Computed values

rhombohedral Bi2MnTe4 [R-3m] by HSE06+D3 (remark: D3 may have made this false) -> computed bandgap energy 0.85 eV [measured: band gap 0.17 eV (single crystal, 30 K, infrared interband onset)]